Computed values

- Pd₃PtGe₄ in Pm, under biaxial strain of -3% in the (001) plane: DFT (PBE) cell volume per atom 16.5 Å³ per atom
- Ta3NbC4 in C2/m, +1% uniaxial strain along [001]: r2SCAN meta-GGA cell volume per atom 11.2 Å³ per atom
- germanium-III: GFN1-xTB (tight binding) second-order elastic constant C33 77.97 GPa, second-order elastic constant C44 38.80 GPa, ν (Hill average) 0.234, theoretical Vickers hardness (H_v, empirical model) 5.730 GPa, isotropic aggregate V_P 4.501 km/s, polycrystalline shear wave velocity 2.653 km/s [experimental value: Ge (Fd-3m): Poisson's ratio = 0.207 (isotropic average of measured elastic constants), microindentation hardness = 7.8 GPa, longitudinal speed of sound = 5400 m/s (low frequency), transverse speed of sound = 3.26 km/s]
- Ga₄PAs₂Sb in P3m1: MACE-MPA-0+D3(BJ) (machine-learned potential) shear modulus (VRH average) 33.21 GPa, Young's modulus E in the Hill approximation 85.94 GPa, second-order elastic constant C11 108.2 GPa, second-order elastic constant C12 47.09 GPa, second-order elastic constant C13 41.45 GPa, second-order elastic constant C33 154.7 GPa
- PbSi₃C₂Ge₂ in Cmm2: GFN1-xTB (tight binding) cell volume per atom 17.3 Å³ per atom
- ScCu2AlO4 in C2/m, +4.5% shear strain between [010] and [100]: PET-OMat-S (machine-learned potential) strain energy per atom 2.075 meV atom⁻¹, τ_shear 1.378 GPa
- SnSi₃Ge₄ in Amm2, under biaxial strain of +1.2% in the (001) plane: TASK calculated minimum direct band gap 0.714 eV
- 6H-SiC in P63mc, started as P63mc: PW91 calculated bandgap energy 2.05 eV [experimental value: band gap = 3.0 eV (6H, indirect)]
- NiPdCo₂P₂ in P6̄2m: r2SCAN meta-GGA DOS within ~0.4 eV of E_F 0.488 states/eV per atom
- rhombohedral LaGaO₃ in R3̄c, +2.4% (0001) biaxial strain, out-of-plane dimension fixed: PET-MAD-S 1.6+D3(BJ) (machine-learned potential) strain energy per atom 17.58 meV atom⁻¹, average in-plane stress (tensile positive) 9.578 GPa
- ZnTi₃ in Pm3̄m: PW91 (remark: doubtful) average electron speed at the Fermi level 1.826 10⁵ m/s
- SnAl₂MgO₆ in P3̄m1, under biaxial strain of -3% in the (0001) plane: MACE-MPA-0+D3(BJ) (machine-learned potential) strain energy per atom 25.09 meV atom⁻¹, average in-plane stress (tensile positive) -13.05 GPa
- PtPdSi2 in Pmc21, +0.75% uniaxial strain along [010]: MACE-MPA-0 (machine-learned potential) cell volume per atom 15.0 Å³ per atom
- Ga₂NP in R3m: DFT-LDA DOS within ~0.2 eV of E_F 0.083 states/eV per atom
- Ti2RuFe in P4/mmm: MACE-MPA-0 (machine-learned potential) shear modulus (VRH average) 103.4 GPa, Young's modulus E in the Hill approximation 262.9 GPa, second-order elastic constant C11 388.6 GPa, second-order elastic constant C12 80.91 GPa, second-order elastic constant C13 102.4 GPa, second-order elastic constant C33 378.0 GPa
- dicobalt silicide in P6₃/mmc, at 16 GPa: PET-OMat-S (machine-learned potential) cell volume per atom 10.0 Å³ per atom [experimental value: Co2Si (Pnma) at ambient pressure: volume = 10.89 Å³/atom (diffraction)]
- ZrBaTe₃ in P6₃/mmc: DFT (PBE) cell volume per atom 35.0 Å³ per atom
- niobium subcarbide in P3̄m1: DFT (PBEsol) length of lattice vector a 3.108 angstrom, c 4.945 angstrom, mass density 7.939 g/cm^3, ⟨d_NN⟩ 2.179 angstrom [experimental value: a = 3.128, c = 4.974 Å (Mo2C type, pseudohexagonal), density = 7.85 g/cm³ (Mo2C type, x-ray)]
- Ti4S4Te3Se, sheet: DFT (PBEsol) (remark: doubtful) vacuum work function 4.83 eV
- HgSnSeTe in Pmm2: DFT (PBEsol) bulk modulus B 39 GPa
- CoBi2FeO6 in C2/m, on the lattice of TiBi2FeO6: DFT (PBEsol) (remark: doubtful) magnetic moment per atom 0.47 μB/atom
- NbTaO₅ in Pm, [100] axis strained uniaxially by -1%: DFT (PBEsol) (remark: doubtful) harmonic mean of the directional hole effective masses 2.177 m₀
- Pb₄SeSTe₂ in P4/mmm: r2SCAN meta-GGA cell volume per atom 31.7 Å³ per atom
- Pb₄GeSe₃Te₂ in Cm: PET-OMAD-S (machine-learned potential) E_form -0.38 eV atom⁻¹
- hexagonal tantalum disilicide: DFT (PBE) DOS within ~0.2 eV of E_F 0.354 states/eV per atom
- B2 YAu: DFT (PBEsol) second-order elastic constant C44 37.60 GPa, ν (Hill average) 0.348, isotropic aggregate V_P 3.627 km/s, polycrystalline shear wave velocity 1.752 km/s, Debye temperature (elastic) 208.3 K
- HfSSe, two-dimensional crystal: DFT (PBEsol) ionization energy 6.53 eV
- rock-salt lead(II) selenide in Fm3̄m: DFT (PBEsol) mass density 8.399 g/cm^3, ⟨d_NN⟩ 3.047 angstrom, length of lattice vector a 6.094 angstrom, average Pb-site bond length (6 nearest neighbors) 3.047 angstrom [experimental value: density = 8.1 g/cm³ (clausthalite, cubic, single crystal), a = 6.125 Å (cubic)]
- Hf₃Y₂C₄P in R3m: PET-MAD-S 1.6 (machine-learned potential) shear modulus (VRH average) 111.9 GPa, Young's modulus E in the Hill approximation 267.3 GPa, second-order elastic constant C11 290.6 GPa, second-order elastic constant C12 69.47 GPa, second-order elastic constant C13 81.00 GPa, second-order elastic constant C33 268.9 GPa
- Ge₃Si₇ in Imm2, under biaxial strain of +0.8% in the (001) plane: DFT (PBEsol) (remark: doubtful: the gap is so narrow that the bands may be inverted) electron effective mass m* 0.23 m₀
- Pb₂Ti₂Ca in P4/nmm, at 2 GPa: PET-OMAD-S (machine-learned potential) cell volume per atom 24.4 Å³ per atom
- V₂MgCa₂O₇ in Cmc2₁: PBE+U cell volume per atom 11.5 Å³ per atom